Simulation summary

TiNiGe (space group P-6m2, hexagonal), at the lattice parameters of TiIrGe by DFT-PBEsol -> θ<sub>D</sub>^el 407.0 K
Mn<sub>2</sub>Fe<sub>3</sub>Pd<sub>2</sub>Ni<sub>3</sub> (space group P4/mmm, tetragonal) by DFT-HSE06 (remark: doubtful: it includes the strain energy of another functional's geometry) -> formation energy per atom -0.24 eV atom⁻¹
Kr (space group Fm-3m), at 6 GPa by DFT (LDA) -> median ħω of optical transitions 12.05 eV
LiTaO3 (space group R-3c), +4.5% shear strain between [0001] and [1-100] by GW (G₀W₀@PBE) -> calculated band gap 4.56 eV; vs lab value: unstrained LiTaO3 (R3c): band gap 4.6 eV
zinc cyanamide (ZnCN<sub>2</sub>) (space group R-3m, rhombohedral) by HSE12 -> absorption edge at α = 10 μm⁻¹ 5.824 eV, reflectivity at 589 nm 12.49 %, 589 nm refractive index 2.093, k at 589 nm 0.000, 193 nm refractive index 3.049, k at 193 nm 1.435
Bi2RuFeO6 (space group P4/mmm), at 5 GPa by DFT-r2SCAN -> magnetization M 0.62 μ_B/atom
ordered Zr<sub>0.5</sub>Ti<sub>0.5</sub>O<sub>2</sub> (space group I4<sub>1</sub>md, tetragonal), pressurized to 12 GPa by LDA+U -> hole effective mass (harmonic mean over directions) 1.861 m₀
WAlO<sub>4</sub> (space group Cmmm, orthorhombic) by BEEF-vdW -> N(E) within ~0.2 eV of E<sub>F</sub> 0.202 states/eV per atom
V<sub>2</sub>SiAs<sub>2</sub>S<sub>2</sub> (space group P-6m2, hexagonal) by DFT-PBEsol -> formation energy per atom -0.13 eV atom⁻¹
Mg<sub>2</sub>Al<sub>2</sub>S<sub>3</sub>Te<sub>2</sub> (space group P-3m1, trigonal) by DFT (LDA) -> calculated minimum vertical band gap 2.692 eV
ordered TaRuSi<sub>0.5</sub>Ge<sub>0.5</sub> (space group Pm, monoclinic) by AM05 (remark: doubtful: it includes the strain energy of another functional's geometry) -> formation energy per atom -0.28 eV atom⁻¹
ScPdAs<sub>2</sub> (space group P4/nmm, tetragonal) by PET-OMat-S (machine-learned potential) -> lowest optical phonon frequency at Γ (imaginary shown as negative) 42.90 1/cm
hexachlorobenzene (C<sub>6</sub>Cl<sub>6</sub>) by r²SCAN+D4 (remark: doubtful) -> hole effective mass (harmonic mean over directions) 1.906 m₀
C18H12 (space group C2/c), at 0.5 GPa by HSE06+D3 -> calculated minimum vertical band gap 3.233 eV, hole effective mass (harmonic mean over directions) 1.782 m₀; vs lab value: C18H12 (C2/c) at ambient pressure: optical gap 3.3 eV (20 K, transmission EELS)
C<sub>10</sub>H<sub>4</sub>Cl<sub>2</sub>N<sub>2</sub>S (space group P-1, triclinic), pressurized to 3 GPa by mTASK (remark: doubtful) -> hole effective mass (harmonic mean over directions) 1.381 m₀
Mg<sub>5</sub>Ni<sub>3</sub>O<sub>8</sub> (space group R-3m, rhombohedral), all spins aligned parallel by B3LYP -> calculated band gap 4.70 eV
ordered CaAlSi<sub>0.5</sub>Ge<sub>0.5</sub>O<sub>4</sub>F (space group C2, monoclinic) by TPSS -> calculated minimum vertical band gap 4.949 eV
CoNi<sub>2</sub>Ga (space group P4/mmm, tetragonal), biaxially strained by -3% in the (001) plane, cell otherwise fixed by PBEsol+DMFT -> maximum dynamically screened moment of a d shell in the paramagnetic state 0.830 Bohr magnetons, highest instantaneous on-site magnetic moment of the d electrons 1.551 Bohr magnetons, quasiparticle mass enhancement factor m*/m<sub>b</sub> 2.126
AlSCl (space group R3m) by HSE06+D3 -> absorption edge at α = 10 μm⁻¹ 6.104 eV, reflectivity at 589 nm 10.04 %, 589 nm refractive index 1.928, k at 589 nm 0.000, 193 nm refractive index 2.715, k at 193 nm 0.281
Mn2IrNi3Ga2 (space group P-4m2) by BLYP -> magnetization M 1.01 μ_B/atom
Fe5Co2Pt (space group R3m), +1.5% biaxial strain in the (0001) plane by DFT-PBEsol -> cell parameter a 4.098 Å, unit-cell parameter c 19.71 Å, mass density 10.29 g cm⁻³, avg. NN distance r<sub>NN</sub> 2.391 Å, minimum first-shell coordination distance d<sub>min</sub> of Pt 2.531 Å, longest Pt bond length in the first coordination shell 2.885 Å
Ti<sub>4</sub>InAs<sub>3</sub> (space group P6<sub>3</sub>/mmc, hexagonal), biaxially strained by +1% in the (11-20) plane by DFT-r2SCAN -> ε<sub>zz</sub> (z normal to the (11-20) plane) -0.861 %
SrZnAsH (space group R-3m, rhombohedral) by DFT-PBEsol -> hole effective mass (harmonic mean over directions) 0.202 m₀
C<sub>34</sub>H<sub>16</sub> (space group P2<sub>1</sub>/c, monoclinic) by r²SCAN+rVV10 -> electron band mass 1.26 m₀